Calculated properties

Q: What does r2SCAN meta-GGA give for a Zn atom (bonded to 4 O at 1.92 to 2.09 Å) in amorphous indium zinc oxide with an atomic In:Zn ratio of 1:5 (quenched, defect-free, sample ID 1) (remark: such values missed their lab check; a learned potential made the glass)?
A: The C_Q(⁶⁷Zn) is 16.9 MHz and the EFG asymmetry parameter η is 0.78.

Q: What does r2SCAN+rVV10 give for EtI adsorbed on bare Mo(110) (associative (non-dissociative) adsorption at 0.89 nm⁻²) (remark: at best metastable, as a reacted form is lower in r2SCAN+rVV10)?
A: The surface deformation energy is 0.08 eV, the adsorbate contribution to the deformation energy is 0.11 eV, the interaction energy between the distorted adsorbate and distorted surface is -1.75 eV and the nonlocal dispersion component of E_ads is -0.45 eV.

Q: What does a collision-limit estimate on CCSD(T)//PBE0-D3(BJ) give for the gas-phase reaction TeH(nPr) → TeH + nPr (remark: not checked against measurements; spin-orbit coupling is treated only roughly)?
A: The upper bound on log10(k∞/s⁻¹) at 200 °C is -6.0, the upper bound on log10(k∞/s⁻¹) at 300 °C is -1.8 and the upper bound on log10(k∞/s⁻¹) at 400 °C is 1.1.

Task: estimate the HSE06 hybrid DFT result for Sc/F co-substituted polar orthorhombic ZrO2, Sc at 6.25% of the cation sublattice and F at 3.12% of the anion sublattice (unstressed, disorder represented by a single Zr30Sc2O62F2 quasirandom cell) (remark: not checked against measurements).
Answer: lattice parameter a 5.266 Å, cell parameter b 5.055 Å and lattice parameter c 5.088 Å

Task: estimate the r2SCAN-D4//PBE0-D3(BJ) result for the gas-phase reaction AlMe2(NEtMe) → AlHMe2 + MeN=CHMe (remark: not checked against measurements; the saddle lies below the separated products).
Answer: ΔH^‡(298 K), single step 126.3 kJ/mol

Q: What does HSE06 hybrid DFT give for the N dopant at the O site of amorphous Ga-Zn-O with cation ratio Ga:Zn = 1:2 (O site, d(O–Zn) = 1.96, 1.97, 1.99, 2.00 Å in the pristine structure) (remark: a learned potential made the glass; not checked against measurements, and a related check on crystals missed; the RPA puts such levels lower in energy; one site in one model)?
A: The E_CBM - E(-/+) is 1.50 eV.

Task: estimate the PBE0-D3(BJ) result for gaseous HiPr-amd (HiPr-amd: N,N'-diisopropylacetamidine).
Answer: electric dipole moment 2.30 D, HOMO energy -6.11 eV, theoretical ΔE_HOMO-LUMO 5.83 eV, zero-point energy 669.3 kJ/mol and standard molar entropy at 298 K 468 J/(mol K)

Task: estimate the DD-r2SCAN result for a N-on-O substitution complexed with a vacant In site in bixbyite indium oxide (space group Ia-3, No. 206) (global-minimum configuration found for each charge state) (remark: its two charges lie on unlike sites or axes; not checked against measurements).
Answer: E(2+/4+) - E_VBM 1.28 eV, rate of change with pressure of ET − EV for the (+4/+2) level -26 meV/GPa and pressure coefficient of EC − ε(+4/+2) 62 meV/GPa

Q: What does r2SCAN meta-GGA give for O vacancy in amorphous In–Ga–O with a cation ratio In:Ga of 1:1 (realization no. 5 of the 180-atom cell, electron chemical potential at the CBM, atomic reference ½O2) (remark: a learned potential made the glass; not checked against measurements)?
A: The ΔEf(min) + ΔEm(long-range) for charge state +2 is 2.80 eV.

Task: estimate the r2SCAN+SOC result for Ba2NaO (space group Cmme, No. 67) (r2SCAN-optimized geometry with lattice parameters a < c < b) (remark: without dispersion, so weakly bound layers or chains may lie too far apart).
Answer: mean Fermi velocity vF 4.62 ×10⁵ m/s

Task: estimate the r2SCAN meta-GGA result for a-InGaZnO (In:Ga:Zn = 1:1:4) with one O atom replaced by N (site: O, original bonds: O–Ga 1.85 Å, O–Ga 1.85 Å, O–Zn 1.92 Å) (remark: a learned potential made the glass; not checked against measurements, and a related check on crystals missed; one site in one model).
Answer: incorporation energy of ½N2 into the O vacancy (initial charge 0, final charge -1, Fermi energy at the CBM, negative if exothermic) -0.31 eV and incorporation energy of ½N2 into the O vacancy (initial charge +2, final charge -1, Fermi energy at the CBM, negative if exothermic) -0.22 eV

Q: What does transition-state theory on r2SCAN+rVV10 give for the reaction SiH2Cl* → SiH2* + Cl* (decomposition of an adsorbed fragment; the group's Cl moves to a surface Si atom that is three or more bonds from its site, and its Si atom bonds to a surface Si atom that is two bonds from its site) at the two atoms of one dimer (Si-SiH2Cl and Si-Cl) on otherwise clean Si(001)-2×1, strained by +1.5% in its plane (2.44 nm² cell) (remark: this method missed its lab check on barriers; a bare dimer is flat rather than buckled in some state; on this stretched face a flat dimer may be lower; the path was followed in a higher electronic state)?
A: The common logarithm of the rate constant in s⁻¹ for going from the path's initial state over the barrier at 400 °C is 5.8, the common logarithm of the rate constant in s⁻¹ for going from the path's initial state over the barrier at 600 °C is 7.2, the common logarithm of the rate constant in s⁻¹ for going from the path's initial state over the barrier at 800 °C is 8.1 and the common logarithm of the rate constant in s⁻¹ for going from the path's initial state over the barrier at 1000 °C is 8.8.

Task: estimate the r2SCAN meta-GGA result for an oxygen vacancy near the a-Al2O3/β-Ga2O3(-201) interface (3.1 Å into the amorphous Al2O3 from interface 1, total charge +1, reaction: H in the O vacancy → the vacancy + H on a nearby anion) (remark: one path at one site in one model; not checked against measurements).
Answer: reverse barrier 0.17 eV

Task: estimate the rev-vdW-DF2 result for CH3CH2CH2CH adsorbed on the Ru (0001) facet.
Answer: d_min(C–Ru), adsorbate C to surface Ru 2.08 Å, d_min(H–Ru), adsorbate H to surface Ru 1.75 Å, carbon–hydrogen bond length in the adsorbate 1.25 Å and longest C-C bond length in the adsorbate 1.54 Å

Task: estimate the ωB97M-V//r2SCAN+rVV10 result for the reaction F* + HfCl4 → Cl* + HfFCl3 on a-Al2O3 with 7.2 F/nm² (1.11 nm² periodic slab model) (remark: r2SCAN+rVV10 missed its lab check on barriers; a higher saddle may lie on the way; a lower path may exist; one patch of a glass that a learned potential made; other bonds change too; the saddle may be that of another motion; the slab has a lower form).
Answer: transition-state energy relative to the separated reactants -0.79 eV

Q: What does rev-vdW-DF2 give for penetration of atomic carbon into the silicon-terminated (111) surface of NiSi2 (2.0 × 10¹⁴ C atoms/cm², from the preferred adsorption site to the preferred site up to 2.58 Å below the surface) (remark: not checked against measurements)?
A: The overall energy barrier without zero-point correction is 0.77 eV, the ZPE(TS) − ZPE(IS) is -0.02 eV and the frequency prefactor evaluated at 300 °C is 8.1e+12 s⁻¹.

Task: estimate the ωB97M-V without VV10//ωB97X-D3(BJ) result for gaseous CH2FCHF2 (name: 1,1,2-trifluoroethane).
Answer: dipole moment 1.55 D and mean static electronic polarizability volume α′ 4.51 Å³

Q: What does rev-vdW-DF2 give for C5H5 adsorbed on Co(0001) (periodic surface cell of 1.33 square nanometres)?
A: The work function of the adsorbate-covered surface at 0.8 per nm² is 4.55 eV, the Δq_Bader per adsorbate (mean, negative for electron gain) at 0.8 nm⁻² is -0.44 e, the work function of the adsorbate-covered surface at 1.5 per nm² is 4.07 eV, the Δq_Bader per adsorbate (mean, negative for electron gain) at 1.5 nm⁻² is -0.51 e, the work function of the adsorbate-covered surface at 2.3 per nm² is 3.71 eV and the Δq_Bader per adsorbate (mean, negative for electron gain) at 2.3 nm⁻² is -0.56 e.

Task: estimate the PBE0-D3(BJ)//ωB97X-D3(BJ) result for the gas-phase electron–CH3F collision process yielding the CH3⁺ fragment ion, a neutral F atom and 2 free electrons.
Answer: 0 K thermochemical threshold energy 14.60 eV

Task: estimate the PBEsol on r2SCAN geometries result for Mn substituting for Sc at the (111) coherent twin boundary in Al3Sc (scandium trialuminide) (space group Pm-3m, No. 221) (remark: not checked against measurements; the reference site may not be converged).
Answer: segregation energy at the site closest to the fault plane (negative = bound) -0.002 eV and segregation energy at the lowest-energy site near the fault (negative = bound) -0.114 eV

Task: estimate the HSE06 hybrid DFT result for wurtzite Zn0.67Mg0.33O with Li on 4.17% of the cation sites and compensating vacancies on 2.08% of the O sites (unstressed, disorder represented by a single Zn30Mg16Li2O47 quasirandom cell) (remark: not checked against measurements).
Answer: lattice parameter a 3.263 Å and lattice parameter c 5.174 Å

Task: estimate the r2SCAN+rVV10 result for a free-standing (101) film of 8 cation layers cut from polar orthorhombic (Pca21) Hf0.5Zr0.5O2 (polar axis c, Hf and Zr in alternate planes, at +1.5% biaxial strain, bare) (remark: not checked against measurements; it may have no barrier to the lower form; only metastable; the k-mesh can miss a band edge).
Answer: ionization potential of the positively poled surface 5.04 eV, ionisation potential at the negatively polarised face 6.68 eV, P+ surface electron affinity 1.85 eV, electron affinity χ of the negatively poled surface 3.49 eV and theoretical Eg (counting any surface states) 3.19 eV

Q: What does harmonic transition-state theory on RPBE//rev-vdW-DF2 give for dissociation of adsorbed cyclo[C(CHCH2)CHCHCHCH] into cyclo[C(CHCH)CHCHCHCH]* and H* on Al/Co-terminated CoAl(110)?
A: The base-10 logarithm of the forward reaction rate constant in s⁻¹ at 200 °C is 9.9, the base-10 logarithm of the forward reaction rate constant in s⁻¹ at 300 °C is 10.5, the base-10 logarithm of the forward reaction rate constant in s⁻¹ at 400 °C is 10.9 and the log10 of the reverse rate constant in s⁻¹ at 300 °C, per site at unit coverages is 7.8.

Task: estimate the optB88-vdW//rev-vdW-DF2 result for the reaction MoBr4* + Si* → MoBr3* + SiBr* on Si-terminated tetragonal MoSi2(112) (remark: the same calculation in rev-vdW-DF2 missed its lab check; a lower path, on which other bonds change too, may exist).
Answer: activation energy relative to the separately adsorbed reactants 0.88 eV

Task: estimate the RPBE//r2SCAN+rVV10 result for the reaction O-H* + O-Ti(NMe2)3* → (O)2Ti(NMe2)2* + HNMe2 (later ligand exchange; following O-H* + Ti(NMe2)4 → O-Ti(NMe2)3* + HNMe2; the grafted Ti is bonded to one O of the surface) on hydroxylated anatase-phase TiO2 (001), terminal OH site density 4.7 per nm² (1.28 nm² simulation cell) (remark: not checked against measurements).
Answer: energy of reaction to the separated products, best of the sites examined 0.28 eV

Q: What does HSE06 hybrid DFT give for W on Ga's site in β-Ga2O3 (space group C2/m) (on the Ga site with 6 O neighbours at a mean 2.00 Å, net spin 0 μB at charge +3 and 1 μB at charge +2) (remark: such values missed their lab check)?
A: The reorganization energy in charge state +3, from the optimized geometry of charge state +2 is 1.10 eV, the HR factor, q = +3, starting at the q = +2 geometry is 25, the effective vibrational quantum ħΩ at charge +3 along the generalized coordinate Q between charge states +3 and +2 is 38 meV, the reorganization energy in charge state +2, from the optimized geometry of charge state +3 is 1.13 eV, the HR factor, q = +2, starting at the q = +3 geometry is 25 and the effective vibrational quantum ħΩ at charge +2 along the generalized coordinate Q between charge states +3 and +2 is 39 meV.

Q: What does B3LYP-D4/C-PCM give for the second transition state in the aqueous cleavage of the Si-O bond of Si(OH)3-OSO2OH (a cluster model of SiO2 in sulfuric acid) by water (3 further explicit waters, in pure water, associative path; at this point: Si-O breaks and H transfer)?
A: The Si(central)–O(leaving) bond length is 1.989 Å and the magnitude of the unstable-mode frequency is 471 1/cm.

Q: What does rev-vdW-DF2 give for subsurface interstitial F under the Al-terminated θ-CuAl2(001) surface (the most weakly bound atom of an adsorbed layer of 9.6 F atoms/nm² (7 per cell), with the others left on the surface, most stable site 2.15 to 5 Å deep) (remark: the layer reconstructs the surface, and other reconstructions may be lower)?
A: The height h of F above the top atoms of the bare surface is -1.47 Å, the distance from the fluorine atom to its nearest aluminum neighbor is 1.87 Å, the d(F–F) to the nearest other atom of the adlayer is 3.75 Å and the QTAIM charge of F is -1.04 e.

Q: What does transition-state theory on HSE06-D3(BJ)//r2SCAN+rVV10 give for the reaction [C2H5S]* + HfCl4 → Cl* + [C2H5S]HfCl3 at a full inhibitor layer of ethanethiol (bound by EtSH + OH* → C2H5S* + H2O; 3.3 per nm²) on OH-terminated amorphous HfO2 (6.7 OH nm⁻²) (supercell area 1.19 nm², p_gas = 10 Pa) (remark: not checked against measurements; from a constrained structure, not a true saddle; one patch of a glass that a learned potential made; the constraint may raise the top; the products lie above the transition state; with estimated vibrations)?
A: The lg(k/s⁻¹) for the reaction starting from the adsorbed state, 250 °C is 4.0.

Task: estimate the PBE0-D3(BJ) result for the gas-phase reaction SiCl3I → SiCl3 + I.
Answer: Si-I bond length to the leaving ligand in the reactant 2.411 Å, Wiberg-Mayer bond order to the leaving group (total) 0.98, reciprocal of the compliance constant of the bond that breaks 199 N/m, atoms-in-molecules (AIM) charge on the leaving ligand in the reactant -0.54 e and vertical bond dissociation energy, electronic energy only 326 kJ/mol

Q: What does HSE06 (as a correction to r2SCAN forces) give for CdTe (cadmium telluride)?
A: The lattice parameter a is 6.560 Å.
Experiment gives it a = 6.481 Å.

Q: What does DFT-LDA give for a (001) rs-MgO/rs-BeO SL (7 and 1 cation planes in turn, stress-free, space group Pmc21, pseudocubic axes a ≤ b) (remark: the same calculation in PBEsol on the r2SCAN+rVV10 structure missed its lab check; functionals give different space groups)?
A: The high-frequency dielectric constant along a is 3.12, the b-axis optical permittivity is 3.13 and the ε∞ along c is 3.16.